DFT results

Formula & Space group & Case & Theory & Remark & Result & measured \\
\hline
ZnMnGe & No. 216 & double counting: fixed, bands: pbesol, kelvin: 600 & PBEsol+DMFT at 600 K with a fixed double counting, paramagnetic & - & band gap of the paramagnetic state from DMFT 0.0 eV; largest persistent on-site moment along one axis in the paramagnetic DMFT solution 2.96 μB; highest DMFT-calculated instantaneous local moment along the quantization axis 3.21 μB & - \\
Ga$_{4}$Ti$_{3}$Hf$_{2}$ & No. 63 & double counting: fixed, bands: pbesol, kelvin: 600 & PBEsol+DMFT at 600 K with a fixed double counting, paramagnetic & - & band gap of the paramagnetic state from DMFT 0.0 eV; DMFT mass enhancement 1.25; coefficient of the T-linear electronic heat capacity per formula unit in DMFT 29.1 mJ/(mol K²); largest persistent on-site moment along one axis in the paramagnetic DMFT solution 0.40 μB; highest DMFT-calculated instantaneous local moment along the quantization axis 1.669 μB & - \\
NiZr$_{5}$Sb$_{3}$ & No. 193 & - & PBEsol+DMFT at 600 K with a fixed double counting, paramagnetic & - & band gap of the paramagnetic state from DMFT 0.0 eV; DMFT mass enhancement 1.04; coefficient of the T-linear electronic heat capacity per formula unit in DMFT 18.2 mJ/(mol K²); DMFT instantaneous local magnetic moment 1.063 μB; long-time local moment from DMFT 0.07 μB & - \\
InRuO4 & P2/c & double counting: fixed, bands: r2scan, kelvin: 600 & r²SCAN+DMFT at 600 K with a fixed double counting, paramagnetic & - & band gap of the paramagnetic state from DMFT 0.0 eV; long-time local moment from DMFT 1.76 μB; DMFT instantaneous local magnetic moment 2.26 μB & - \\
Ti3FeAs2 & P21/m & double counting: fixed, bands: r2scan, kelvin: 600 & r²SCAN+DMFT at 600 K with a fixed double counting, paramagnetic & - & band gap of the paramagnetic state from DMFT 0.0 eV; long-time local moment from DMFT 1.63 μB; DMFT instantaneous local magnetic moment 2.213 μB & - \\
Fe$_{7}$Ge$_{4}$ & No. 63 & - & PBEsol+DMFT at 600 K with a fixed double counting, paramagnetic & - & band gap of the paramagnetic state from DMFT 0.0 eV; highest DMFT-calculated instantaneous local moment along the quantization axis 2.64 μB; largest persistent on-site moment along one axis in the paramagnetic DMFT solution 2.39 μB & - \\
Sr2CuNiN2 & P21/m & double counting: following, bands: pbesol, kelvin: 600 & PBEsol+DMFT at 600 K, paramagnetic & - & band gap of the paramagnetic state from DMFT 0.0 eV; DMFT mass enhancement 1.42; coefficient of the T-linear electronic heat capacity per formula unit in DMFT 10.0 mJ/(mol K²); long-time local moment from DMFT 0.22 μB; DMFT instantaneous local magnetic moment 1.013 μB & - \\
Ti2Mn4Al3 & P-3m1 & - & PBEsol+DMFT at 600 K with a fixed double counting, paramagnetic & - & band gap of the paramagnetic state from DMFT 0.0 eV; DMFT mass enhancement 2.97; coefficient of the T-linear electronic heat capacity per formula unit in DMFT 128.4 mJ/(mol K²); highest DMFT-calculated instantaneous local moment along the quantization axis 2.58 μB; largest persistent on-site moment along one axis in the paramagnetic DMFT solution 1.80 μB & - \\
CuTiSi & No. 62 & - & r²SCAN+DMFT at 600 K with a fixed double counting, paramagnetic & - & band gap of the paramagnetic state from DMFT 0.0 eV; DMFT mass enhancement 1.20; coefficient of the T-linear electronic heat capacity per formula unit in DMFT 4.4 mJ/(mol K²); highest DMFT-calculated instantaneous local moment along the quantization axis 1.62 μB; largest persistent on-site moment along one axis in the paramagnetic DMFT solution 0.20 μB & - \\
La3Co2Sn7 & Cmmm & - & PBEsol+DMFT at 600 K with a fixed double counting, paramagnetic & - & band gap of the paramagnetic state from DMFT 0.0 eV; DMFT mass enhancement 1.20; coefficient of the T-linear electronic heat capacity per formula unit in DMFT 23.1 mJ/(mol K²); highest DMFT-calculated instantaneous local moment along the quantization axis 1.38 μB; largest persistent on-site moment along one axis in the paramagnetic DMFT solution 0.21 μB & - \\
TmTiGe & P4/nmm & - & r²SCAN+DMFT at 600 K with a fixed double counting, paramagnetic & 4f levels left out; 4f moments left out & band gap of the paramagnetic state from DMFT 0.0 eV; DMFT mass enhancement 1.25; DMFT instantaneous local magnetic moment 1.623 μB; long-time local moment from DMFT 0.30 μB & - \\
B20 CoGe & P213 & - & r²SCAN+DMFT at 600 K with a fixed double counting, paramagnetic & - & band gap of the paramagnetic state from DMFT 0.0 eV; DMFT mass enhancement 1.39; coefficient of the T-linear electronic heat capacity per formula unit in DMFT 1.7 mJ/(mol K²); DMFT instantaneous local magnetic moment 1.358 μB; long-time local moment from DMFT 0.12 μB & band gap 0 eV (metallic, no gap) \\
Ho3Fe4Ge4 & Immm & double counting: fixed, kelvin: 600 & r²SCAN+DMFT at 600 K with a fixed double counting, paramagnetic & 4f levels left out; 4f moments left out & band gap of the paramagnetic state from DMFT 0.0 eV; largest persistent on-site moment along one axis in the paramagnetic DMFT solution 1.43 μB & - \\
Ga$_{2}$V$_{3}$N & No. 213 & double counting: fixed, bands: pbesol, kelvin: 600 & PBEsol+DMFT at 600 K with a fixed double counting, paramagnetic & - & band gap of the paramagnetic state from DMFT 0.0 eV; DMFT mass enhancement 1.32; coefficient of the T-linear electronic heat capacity per formula unit in DMFT 9.6 mJ/(mol K²); largest persistent on-site moment along one axis in the paramagnetic DMFT solution 0.23 μB; highest DMFT-calculated instantaneous local moment along the quantization axis 1.83 μB & - \\
RhNiP & No. 129 & - & r²SCAN+DMFT at 600 K with a fixed double counting, paramagnetic & - & band gap of the paramagnetic state from DMFT 0.0 eV; DMFT mass enhancement 1.15; coefficient of the T-linear electronic heat capacity per formula unit in DMFT 0.9 mJ/(mol K²); DMFT instantaneous local magnetic moment 1.18 μB; long-time local moment from DMFT 0.00 μB & - \\
alpha′-V$_{2}$NaO$_{5}$ & - & u: 10.5, double counting: following, bands: pbesol, kelvin: 600 & PBEsol+DMFT at 600 K with U = 10.5 eV, paramagnetic & - & band gap of the paramagnetic state from DMFT 0.0 eV; DMFT mass enhancement 2.00; coefficient of the T-linear electronic heat capacity per formula unit in DMFT 10.3 mJ/(mol K²); largest persistent on-site moment along one axis in the paramagnetic DMFT solution 0.40 μB; highest DMFT-calculated instantaneous local moment along the quantization axis 1.51 μB & V2NaO5 (Pmmn): optical gap 0.9 eV (single crystal, 300 K, ellipsometry) \\